Simulation summary

Na5VF9 (Pmc21) by PBE+U -> heat of formation -3.0 eV atom⁻¹
KLaTi2O6 (Amm2) by SevenNet-l3i5+D3(BJ) (machine-learned potential) -> atomic volume 12 Å3/atom
MgCd2PAs (P3m1), uniaxially strained by +3.6% along [11-20], zero transverse strain by GGA-PBEsol -> ⟨dNN⟩ 2.705 angstrom, shortest Cd–neighbor distance in the first coordination shell 2.650 angstrom, d_max from Cd to its first coordination shell 3.076 angstrom
FeNi (Pm-3m) by GGA-PBEsol -> magnetic moment per atom 1.7 Bohr magnetons per atom [expt.: Fe0.5Ni0.5 (alloy, Fm-3m): saturation moment per atom 1.69 μB (experimental value quoted from Swartzendruber et al.)]
Rb4Cu3CoF12 (Amm2) by PBE+U -> heat of formation -2.4 eV atom⁻¹
Li2Fe2PAs (P4mm) by revPBE -> density of states N(E) averaged over approximately EF ± 0.2 eV 0.564 states/eV per atom
SnGeO4 (Cmmm), -0.5% biaxial strain in the (001) plane by PBE0@PBE -> calculated lowest direct bandgap 3.552 eV
FeNiF4 (Cmmm) by SevenNet-0 (machine-learned potential) -> Voigt–Reuss–Hill shear modulus 28.95 GPa, Young's modulus (Voigt–Reuss–Hill average) 79.96 GPa
Eu2STe (P4/mmm), uniaxial strain ε = -2% along [001] by GGA-PBE -> mean carrier speed at the Fermi energy 1.325 10⁵ m/s, max. atomic spin moment ms 6.598 Bohr magnetons, strain energy 4.861 meV atom⁻¹, σ_uniaxial (tensile > 0) -2.416 GPa
CdZnSe2 (R3m), +3% (0001) biaxial strain, out-of-plane dimension fixed by HSE06@PBE -> calculated lowest direct bandgap 1.473 eV [expt.: unstrained CdZnSe2 (alloy, F-43m): band gap 2.1 eV (experimental value quoted from Adachi's 2009 compilation)]
ZnSe (Fm-3m) by RPBE -> density of states N(E) averaged over approximately EF ± 0.2 eV 0.190 states/eV per atom, mean carrier speed at the Fermi energy 4.348 10⁵ m/s
MgZn3O4 (P3m1) by HSE06@PBE -> calculated band-gap energy 2.9 eV [expt.: MgZn3O4 (alloy, P63mc): band gap 3.83 eV (film, optical absorption)]
L12 Fe3Pt by GGA-PBEsol -> density of states N(E) averaged over approximately EF ± 0.2 eV 1.123 states/eV per atom, mean carrier speed at the Fermi energy 2.907 10⁵ m/s, near-EF spin polarization -58.55 %, max. atomic spin moment ms 2.736 Bohr magnetons [expt.: ordered moment 2.7 μB (Cu3Au type, for Fe, 4.2 K, atomically ordered)]
Mg2SnSiO6 (Cm) by vdW-DF-cx -> calculated lowest direct bandgap 2.287 eV
CaCd3Zn2S6 (P3m1) by HSE06@PBE -> calculated lowest direct bandgap 2.449 eV
Mg3PAs (Pmm2), ε_biax = -3% in the (010) plane by LDA -> atomic volume 22 Å3/atom